Calculated properties

1. Fe₂CSe [Pmc2₁], lattice fixed to that of Fe₂CTe: PBE net magnetic moment μ 0.50 μ_B/atom
2. BPO4 [P1]: PBEsol formation energy per atom -2.29 eV atom⁻¹
3. Al₅InGa₂Sb₂As₆ [Pm]: PBEsol hole effective mass mh* harmonically averaged over directions 0.289 m₀
4. ZrPb₃S₈, two-dimensional (2D) nanosheet, lattice fixed to that of ZrSn₃S₈: PBE CBM depth below vacuum 6.42 eV
5. cubic zirconium dioxide [Fm3̄m], at 2 GPa: SevenNet-0 (machine-learned potential) lowest q = 0 optical phonon frequency ν_opt (minus sign if imaginary) 202.3 1/cm
6. Ba₂ZrTiO₆ [P4mm], +3% equibiaxial strain in (001): GW (G₀W₀@PBE) theoretical energy band gap 3.84 eV; vs experiment: unstrained Ba2ZrTiO6 (alloy, Pm-3m): band gap 3.3 eV (diffuse reflectance)
7. Hf₃TiN₄ [R3̄m], +0.8% equibiaxial strain in (101̄0): PET-MAD-S 1.6 (machine-learned potential) elastic strain energy 1.841 meV atom⁻¹, ⟨σ∥⟩ (tension positive) 3.285 GPa
8. Hf₂Si₃C₅ [R3m]: PBEsol average volume per atom 12.9 Å³ per atom
9. Ba₂Fe₄P₃Br₃ [Amm2], uniaxial strain ε = +1.5% along [100]: PET-OMat-S (machine-learned potential) elastic strain energy 0.819 meV atom⁻¹, applied uniaxial stress (σ > 0 for tension) 0.713 GPa
10. GeTaVS₆, two-dimensional (2D) nanosheet, in-plane uniaxial ε = +6%, ⊥ shortest lattice translation: PBE theoretical Eg (direct) 0.261 eV
11. Si₆Ge₅Sn [Cm]: PET-OMAD-S (machine-learned potential) bulk modulus 72 GPa
12. ZrSiS (zirconium silicon sulfide) [P4/nmm], +0.8% equibiaxial strain in (110): PBEsol a-axis length 3.524 Å, unit-cell edge length c 8.106 Å, ρ_calc 4.995 g/cm3, average nearest-neighbor distance 2.580 Å, shortest S–neighbor distance in the first coordination shell 2.632 Å, largest S–ligand distance in the first coordination shell 2.847 Å; vs experiment: unstrained ZrSiS (tetragonal layered, P4/nmm): a = 3.544, c = 8.055 Å (powder XRD); unstrained ZrSiS (tetragonal, P4/nmm): density 4.91 g/cm³ (directly measured density)
13. BiTaP2Cl2 [P-6m2]: rev-vdW-DF2 DOS within ~0.2 eV of EF 0.585 states/eV per atom
14. Ti₃W₃Al₂C₄ [P3m1]: PBEsol formation energy per atom -0.56 eV atom⁻¹
15. CuAu-I ordered InGaAs₂, -0.75% equibiaxial strain in (001): r2SCAN elastic strain energy 0.917 meV atom⁻¹, ⟨σ∥⟩ (tension positive) -0.750 GPa
16. cubic cadmium(II) fluoride: r2SCAN a-axis length 5.404 Å, ρ_calc 6.332 g/cm3, average nearest-neighbor distance 2.340 Å, shortest Cd–neighbor distance in the first coordination shell 2.340 Å, largest Cd–ligand distance in the first coordination shell 2.340 Å; vs experiment: a = 5.41 Å (CaF2 type), density 6.33 g/cm³ (298 K)